Relaxed structures from a DFT study of InP (F-43m) with Hf on 3.12% of the In sites (6.1×10²⁰ cm⁻³); periodic array of neutral dopants, at the undoped r2SCAN+rVV10 lattice

They can include metastable forms, forms that only their symmetry keeps from distorting, and reference structures, such as a clean host or a free molecule. Many lattices were held, and may come from another functional.

A doped cell (1 Hf, 31 In and 32 P atoms, net moment 0.9 μB), relaxed in r2SCAN on the undoped crystal's lattice:
64
Lattice="11.7714 0 0 0 11.7714 0 0 0 11.7714" pbc="T T T"
In 8.827 2.939 0.008
In -0.001 5.885 0.003
In 5.883 5.882 0.002
In 2.943 8.828 0.009
In 5.886 11.769 0.003
Hf 11.769 11.77 0.001
P 1.451 1.443 1.454
P 7.356 1.466 1.478
P 4.409 4.407 1.473
P 10.302 4.41 1.473
P 1.468 7.356 1.474
P 7.358 7.359 1.472
P 4.415 10.3 1.477
P 10.319 10.323 1.457
In 5.888 2.941 2.945
In 2.939 5.882 2.943
In 8.83 5.885 2.941
In 5.882 8.827 2.945
In 2.95 0.005 2.955
In 11.769 2.94 2.95
In 0.001 8.826 2.952
In 8.818 11.761 2.958
P 4.418 1.477 4.423
P 10.296 1.469 4.42
P 1.471 4.41 4.418
P 7.357 4.418 4.413
P 4.412 7.351 4.413
P 10.297 7.355 4.417
P 1.473 10.299 4.419
P 7.348 10.29 4.425
In 2.944 2.944 5.894
In 8.824 2.943 5.882
In 5.884 5.885 5.888
In 11.77 5.883 5.891
In 2.943 8.824 5.883
In 8.826 8.824 5.893
In 5.881 11.769 5.89
In 11.77 11.769 5.887
P 1.473 1.468 7.356
P 7.347 1.478 7.353
P 4.412 4.418 7.362
P 10.296 4.409 7.361
P 1.471 7.358 7.362
P 7.358 7.35 7.363
P 4.417 10.29 7.355
P 10.295 10.3 7.356
In 8.817 0.006 8.819
In 0.003 2.94 8.826
In 5.879 2.943 8.832
In 2.938 5.884 8.835
In 8.83 5.883 8.837
In 5.888 8.825 8.832
In 11.767 8.829 8.827
In 2.95 11.765 8.821
P 10.319 1.443 10.319
P 4.416 1.467 10.301
P 1.467 4.412 10.304
P 7.359 4.407 10.304
P 4.409 7.359 10.304
P 10.303 7.357 10.304
P 1.451 10.326 10.321
P 7.354 10.301 10.298
In 2.943 2.938 11.766
In 8.825 8.829 11.767
